First-principles data

compound  space group  method  bulk modulus [GPa]  lab value
WVNb14  P4/mmm  r2SCAN  177  -
CrFe5Ir6  Immm  r2SCAN  249  -
MoLa2LiO6  P2_1/c  r²SCAN+U  102  -
In2ZnTi5  I4/mmm  r2SCAN  101  -
Fe2CaAs2  I4/mmm  r2SCAN  62  -
ThSb  Pm-3m  r²SCAN+rVV10  85  bulk modulus = 99 GPa (8-coordinate, high-pressure phase)
γ-Sn3N4  -  r2SCAN  187  bulk modulus = 158 GPa (powder, high-pressure X-ray diffraction in argon)
MoNa5O4N  Cmcm  r2SCAN  64  -
Bi12Pd4Ba  Im-3  r²SCAN+rVV10  69  -
Ni8Fe  I4/mmm  r2SCAN  219  -
PtPd5Fe6  Immm  r2SCAN  185  -
NbRhIrPt  Pmmm  r2SCAN  297  -
Au2NiF8  C2  r²SCAN+U+rVV10  42  -
ZnPdNiLa  R3m  r2SCAN  86  -
NbNi9Ge2  P4/mmm  r2SCAN  218  -
Sc2La2CSb2  I4/mmm  r2SCAN  74  -